First-principles data

Sc6S2OSe6 in #44, -3.6% biaxial strain in the (001) plane by DFT-HSE06 -> lattice constant a 11.69 angstrom, cell length b 12.21 angstrom, unit-cell parameter c 6.563 angstrom, theoretical density 2.921 g/cm3, mean NN distance 2.345 angstrom, shortest bond length from Sc to its first coordination sphere 1.855 angstrom
intermetallic Zr5CdPb3 in #193, -0.5% biaxial strain in the (0001) plane by DFT-r2SCAN -> lattice constant a 8.834 angstrom, unit-cell parameter c 6.016 angstrom, theoretical density 9.722 g/cm3, mean NN distance 2.959 angstrom, shortest bond length from Cd to its first coordination sphere 2.902 angstrom, maximum distance from Cd to its first-shell neighbors 3.008 angstrom
calcium iridium gallium oxide Ca2IrGaO6 in #12, -0.75% biaxial strain in the (010) plane by DFT-r2SCAN -> lattice constant a 9.325 angstrom, cell length b 5.460 angstrom, unit-cell parameter c 5.444 angstrom, theoretical density 6.452 g/cm3, mean NN distance 2.028 angstrom, shortest bond length from Ir to its first coordination sphere 1.970 angstrom
intermetallic MgAu2Ga in #194, +0.5% biaxial strain in the (11-20) plane by DFT-r2SCAN -> lattice constant a 4.389 angstrom, unit-cell parameter c 8.743 angstrom, theoretical density 11.17 g/cm3, mean NN distance 2.704 angstrom, shortest bond length from Ga to its first coordination sphere 2.644 angstrom, maximum distance from Ga to its first-shell neighbors 2.660 angstrom; vs expt.: unstrained MgAu2Ga (P63/mmc): a = 4.402, c = 8.54 Å (297 K, diffraction)
intermetallic Mo2WRu4Co in #12, at 2.5 GPa by DFT-r2SCAN -> lattice constant a 7.535 angstrom, cell length b 7.694 angstrom, unit-cell parameter c 5.360 angstrom, theoretical density 12.56 g/cm3, mean NN distance 2.680 angstrom, shortest bond length from Ru to its first coordination sphere 2.680 angstrom
fcc Ar in Fm-3m, at 1.5 GPa by HSE06+D3 -> lattice constant a 5.059 angstrom, theoretical density 2.049 g/cm3, mean NN distance 3.577 angstrom, shortest bond length from Ar to its first coordination sphere 3.577 angstrom, maximum distance from Ar to its first-shell neighbors 3.577 angstrom, volume change -23.87 %; vs expt.: Ar (fcc, Fm-3m) at ambient pressure: a = 5.31 Å (4 K); Ar (solid, Fm-3m) at ambient pressure: density = 1.67 g/cm³
intermetallic BaIn6Al2 in #123 by DFT-r2SCAN (remark: doubtful: the k-mesh, or the interpolation on it, may be too coarse) -> lattice constant a 4.723 angstrom, unit-cell parameter c 10.76 angstrom
Mn2VZrHf2Si4 in #8, +0.8% uniaxial strain along [010] by DFT-r2SCAN -> lattice constant a 9.529 angstrom, cell length b 3.940 angstrom, unit-cell parameter c 9.262 angstrom, theoretical density 7.855 g/cm3, mean NN distance 2.432 angstrom, shortest bond length from Mn to its first coordination sphere 2.222 angstrom
intermetallic TaNb3Mo3Al in #146 by DFT-r2SCAN -> lattice constant a 7.245 angstrom, unit-cell parameter c 8.873 angstrom, theoretical density 9.564 g/cm3, mean NN distance 2.629 angstrom
silver tetrachloroaurate in #12, +3% uniaxial strain along [001] by HSE06+D3 -> lattice constant a 7.436 angstrom, cell length b 6.853 angstrom, unit-cell parameter c 7.747 angstrom, theoretical density 4.380 g/cm3, mean NN distance 2.342 angstrom, shortest bond length from Ag to its first coordination sphere 2.627 angstrom
potassium iron selenide KFeSe2 in #15, +1.5% biaxial strain in the (001) plane by DFT-r2SCAN -> lattice constant a 7.458 angstrom, cell length b 11.94 angstrom, unit-cell parameter c 5.641 angstrom, theoretical density 3.655 g/cm3, mean NN distance 2.621 angstrom, shortest bond length from K to its first coordination sphere 3.413 angstrom
indium gallium aluminum arsenide InGa2Al3As6 in #156, -1.6% uniaxial strain along [11-20] by DFT-HSE06 -> lattice constant a 4.047 angstrom, unit-cell parameter c 20.06 angstrom, theoretical density 4.631 g/cm3, mean NN distance 2.464 angstrom, shortest bond length from As to its first coordination sphere 2.446 angstrom, maximum distance from As to its first-shell neighbors 2.629 angstrom
vanadium nickel sulfide V3NiS6 in #148 by DFT-r2SCAN -> lattice constant a 5.924 angstrom, unit-cell parameter c 16.77 angstrom, theoretical density 3.947 g/cm3, mean NN distance 2.365 angstrom
hafnium zirconium oxide Hf3ZrO8 in #115 by DFT-r2SCAN -> lattice constant a 3.571 angstrom, unit-cell parameter c 10.37 angstrom, theoretical density 9.473 g/cm3, mean NN distance 2.058 angstrom, shortest bond length from Zr to its first coordination sphere 2.067 angstrom, maximum distance from Zr to its first-shell neighbors 2.067 angstrom
hcp Al in P63/mmc by DFT-PBEsol -> lattice constant a 2.841 angstrom, unit-cell parameter c 4.670 angstrom, theoretical density 2.744 g/cm3, mean NN distance 2.841 angstrom; vs expt.: Al (phase not stated): density = 2.7 g/cm³ (4.2 K, 99.7% purity)
tantalum vanadium germanide TaVGe in #74, -2.4% uniaxial strain along [100] by DFT-r2SCAN -> lattice constant a 4.824 angstrom, cell length b 5.210 angstrom, unit-cell parameter c 7.081 angstrom, theoretical density 11.37 g/cm3, mean NN distance 2.600 angstrom, shortest bond length from Ge to its first coordination sphere 2.507 angstrom
CdAsP in #5 by DFT-r2SCAN -> lattice constant a 7.379 angstrom, cell length b 5.695 angstrom, unit-cell parameter c 6.426 angstrom, theoretical density 5.617 g/cm3, mean NN distance 2.500 angstrom, angle between the a and c axes of the conventional cell 107.1 deg
intermetallic Co2Pt2Cu3 in #160 by DFT-PBEsol -> lattice constant a 2.627 angstrom, unit-cell parameter c 43.78 angstrom, theoretical density 13.30 g/cm3, mean NN distance 2.547 angstrom
B20 cobalt monogermanide in #198, +0.75% biaxial strain in the (111) plane by DFT-r2SCAN -> lattice constant a 4.594 angstrom, theoretical density 9.015 g/cm3, mean NN distance 2.358 angstrom, shortest bond length from Co to its first coordination sphere 2.344 angstrom, maximum distance from Co to its first-shell neighbors 2.837 angstrom, (111) out-of-plane strain -0.513 %; vs expt.: unstrained CoGe (FeSi type (B20), P213): a = 4.637 Å; unstrained CoGe (Ni3Sn4 type, C2/m): density = 8.24 g/cm³ (pycnometric)
magnesium niobium boride MgNb2B6 in #191 by DFT-r2SCAN -> lattice constant a 5.329 angstrom, unit-cell parameter c 3.354 angstrom, theoretical density 5.534 g/cm3, mean NN distance 1.994 angstrom
C28H18N2O2 in #14, at 4.5 GPa by r2SCAN+D3(BJ) -> lattice constant a 20.77 angstrom, cell length b 6.201 angstrom, unit-cell parameter c 6.018 angstrom, theoretical density 1.777 g/cm3, mean NN distance 1.146 angstrom, shortest bond length from H to its first coordination sphere 1.013 angstrom; vs expt.: C28H18N2O2 (P21/c): a = 21.28, b = 7.011, c = 6.54 Å (single crystal, 271 K, single-crystal X-ray diffraction, on the paper's own axes)
LaAgTiO4 in P4/nmm, at 6 GPa by DFT-HSE06 -> lattice constant a 3.677 angstrom, unit-cell parameter c 13.23 angstrom, theoretical density 6.657 g/cm3, mean NN distance 2.048 angstrom, shortest bond length from La to its first coordination sphere 2.361 angstrom, maximum distance from La to its first-shell neighbors 2.647 angstrom; vs expt.: LaAgTiO4 (P4/nmm) at ambient pressure: a = 3.747, c = 13.275 Å (diffraction)
B2 TiPd in Pm-3m, at 5 GPa by DFT-r2SCAN -> lattice constant a 3.128 angstrom, theoretical density 8.371 g/cm3, mean NN distance 2.709 angstrom, shortest bond length from Ti to its first coordination sphere 2.709 angstrom, maximum distance from Ti to its first-shell neighbors 2.709 angstrom, volume change -2.771 %; vs expt.: TiPd (Pm-3m) at ambient pressure: a = 3.18 Å (diffraction)
tungsten molybdenum chromium nitride W2Mo2CrN5 in #156, +0.75% uniaxial strain along [0001] by DFT-r2SCAN -> lattice constant a 2.837 angstrom, unit-cell parameter c 14.14 angstrom, theoretical density 11.49 g/cm3, mean NN distance 2.141 angstrom, shortest bond length from N to its first coordination sphere 2.067 angstrom, maximum distance from N to its first-shell neighbors 2.239 angstrom
Al3Cu4 in I4/mmm, +1% uniaxial strain along [001] by DFT-r2SCAN -> lattice constant a 3.088 angstrom, unit-cell parameter c 18.82 angstrom, theoretical density 6.203 g/cm3, mean NN distance 2.522 angstrom, shortest bond length from Al to its first coordination sphere 2.496 angstrom, maximum distance from Al to its first-shell neighbors 3.088 angstrom; vs expt.: unstrained Al3Cu4 (ζ): density = 5.6 g/cm³
calcium cobalt germanide CaCoGe in #129 by DFT-r2SCAN -> lattice constant a 4.026 angstrom, unit-cell parameter c 6.905 angstrom, theoretical density 5.093 g/cm3, mean NN distance 2.580 angstrom, shortest bond length from Ge to its first coordination sphere 2.377 angstrom, maximum distance from Ge to its first-shell neighbors 2.377 angstrom
KHBr2 in #166 by DFT-HSE06 -> lattice constant a 5.188 angstrom, unit-cell parameter c 19.26 angstrom, theoretical density 2.218 g/cm3, mean NN distance 2.110 angstrom
intermetallic MgLaPt in #12, at 2 GPa by DFT-r2SCAN -> lattice constant a 11.45 angstrom, cell length b 4.732 angstrom, unit-cell parameter c 5.479 angstrom, theoretical density 8.175 g/cm3, mean NN distance 2.708 angstrom, ⟨d⟩ from the Pt site to its 9 NNs 2.945 angstrom
Rb4TeSSe4 in #8, +1.6% biaxial strain in the (100) plane by DFT-HSE06 -> lattice constant a 11.01 angstrom, cell length b 8.059 angstrom, unit-cell parameter c 8.259 angstrom, theoretical density 3.708 g/cm3, mean NN distance 2.810 angstrom, shortest bond length from Te to its first coordination sphere 2.541 angstrom
strontium calcium copper oxide SrCaCu4O6 in #25 by DFT-r2SCAN -> lattice constant a 3.968 angstrom, cell length b 11.09 angstrom, unit-cell parameter c 3.476 angstrom, theoretical density 5.190 g/cm3, mean NN distance 1.978 angstrom
Co8Pt in I4/mmm, +0.5% uniaxial strain along [110] by DFT-PBEsol -> lattice constant a 7.496 angstrom, unit-cell parameter c 3.520 angstrom, theoretical density 11.19 g/cm3, mean NN distance 2.416 angstrom, shortest bond length from Pt to its first coordination sphere 2.542 angstrom, maximum distance from Pt to its first-shell neighbors 2.549 angstrom
PbCdS2 in R-3m, at 1.5 GPa by DFT-r2SCAN -> lattice constant a 4.011 angstrom, unit-cell parameter c 19.69 angstrom, theoretical density 6.970 g/cm3, mean NN distance 2.792 angstrom, ⟨d⟩ from the Cd site to its 6 NNs 2.743 angstrom